Calculated properties

FeTl12 (Im-3)
functional: SevenNet-l3i5 (machine-learned potential)
volume: 30.6 Å³/atom

Cr4Ru (I4/m)
functional: OFR2
density of states within about 0.2 eV of the Fermi level: 1.142 states/eV per atom

AlW5 (C2/m)
functional: EAM (force field)
bulk modulus: 231 GPa

ordered PbSe0.5S0.5 (P4/mmm), +1.5% shear deformation between [001] and [110]
functional: OFR2
energy relative to the unstrained cell: 0.345 meV/atom
shear stress: 0.276 GPa

K3RbZnP2 (R3m)
functional: r²SCAN
hole mass (harmonic mean over directions): 2.276 m_e

Zr4HfSiN2 (P-6m2), biaxially strained by +1.2% in the (0001) plane
functional: r²SCAN
volume: 16.9 Å³/atom

TiPo (P63/mmc)
functional: LDA
volume: 22.4 Å³/atom
lab value: volume 22.66 Å³/atom (diffraction)

IrYF6 (R-3)
functional: r²SCAN
remark: doubtful: it relaxed to a cell whose proportions differ from the given one's by over 8%
lowest optical phonon at the zone centre (negative if imaginary): 116.8 cm⁻¹

Ba2TiNbO6 (P4/mmm)
functional: MACE-MPA-0 (machine-learned potential)
shear modulus (Hill average): 87.55 GPa
Young's modulus (Hill average): 221.7 GPa
elastic constant C11: 285.6 GPa
elastic constant C12: 96.83 GPa
elastic constant C13: 98.67 GPa
elastic constant C33: 263.0 GPa

Ti3NbAl2 (P4/mmm)
functional: r2SCAN-L
density of states within about 0.2 eV of the Fermi level: 0.851 states/eV per atom

MoRu4Al3 (Cmmm)
functional: GGA-PBEsol
formation energy: -0.55 eV/atom

InAl7N2Sb6 (Pmm2), lattice parameters set to InAl7N2As6 values
functional: LDA
density of states within about 0.4 eV of the Fermi level: 0.414 states/eV per atom

beta-Sn (I41/amd)
functional: mTASK
density of states within about 0.2 eV of the Fermi level: 0.399 states/eV per atom
mean Fermi velocity: 14.66 10⁵ m/s

Mn2CuAu3 (Cmmm)
functional: GGA-PBEsol
longest distance from Cu to its first shell of neighbours: 2.879 Å

HgMoIr2 (P4/mmm)
functional: HSE
remark: without LO-TO splitting
highest zone-center phonon frequency: 261 cm-1

Cu4InGaAl2S8 (Amm2), -1% uniaxial strain parallel to [100]
functional: r²SCAN
longest distance from In to its first shell of neighbours: 2.465 Å
mean transverse strain: 0.307 %

La4InGa3O12 (P-1)
functional: B1WC
calculated smallest direct gap: 4.931 eV

PdAu2Sn4 (R-3m)
functional: HSE
calculated band gap: 0.00 eV

Al6Se3S2 (R-3m)
functional: BEEF-vdW
density of states within about 0.4 eV of the Fermi level: 0.260 states/eV per atom

Cr4RuIr4 (Imm2)
functional: LDA
remark: doubtful: it includes the strain energy of another functional's geometry
formation energy: -0.04 eV/atom

ordered Si0.5Ge0.5C (P3m1), at 2 GPa
functional: HSE
mean electron effective mass: 0.38 m_e

La3Fe2Ge4 (C2/m)
functional: GGA-PBEsol
lattice constant a: 11.23 Å
lattice constant b: 4.226 Å
lattice constant c: 8.157 Å
density: 7.348 g/cm³
mean distance to the nearest neighbour: 2.587 Å
β of the conventional cell: 107.1 °

Ti2Mo2Ru (I4/mmm)
functional: mBEEF
density of states within about 0.2 eV of the Fermi level: 0.464 states/eV per atom

ScPdGa (P-62m)
functional: PET-OMat-S (machine-learned potential)
lowest optical phonon at the zone centre (negative if imaginary): 96.43 cm⁻¹

copper(I) dicyanamide (Pnma), +2% biaxial (001) strain at constant perpendicular cell length
functional: GGA-PBEsol
energy relative to the unstrained cell: -0.121 meV/atom
mean in-plane stress, positive in tension: 0.248 GPa

Mn3Ge (P63/mmc), at 4 GPa
functional: LDA
net magnetic moment: 0.90 μB/atom
lab value: Mn3Ge (D0_22, I4/mmm) at ambient pressure: saturation moment per atom 0.23 μB (298 K, composition Mn3.4Ge)

carbon ditelluride (P42/mnm), at 0.5 GPa
functional: r2SCAN+D3(BJ)
elastic constant C33: 12.85 GPa
elastic constant C44: 5.24 GPa
Poisson's ratio (Hill average): 0.360

silicon monotelluride (Cmc21), starting from the P21 structure
functional: r2SCAN+rVV10
volume: 28.7 Å³/atom

ScFe4Ga (F-43m), tetrahedral spin order
functional: HSE
remark: doubtful
energy relative to the parallel start: 422.4 meV per Fe atom

BAl3N2As2 (Cmm2)
functional: HSE
calculated band gap: 0.00 eV

Nb2Mn3Al (P4/mmm)
functional: r2SCAN-L
density of states within about 0.2 eV of the Fermi level: 0.906 states/eV per atom
spin polarisation near the Fermi level: 10.80 %
largest spin moment on one atom: 2.454 μB

CsRb3Pt2Sb4 (Amm2)
functional: HSE
calculated smallest direct gap: 1.314 eV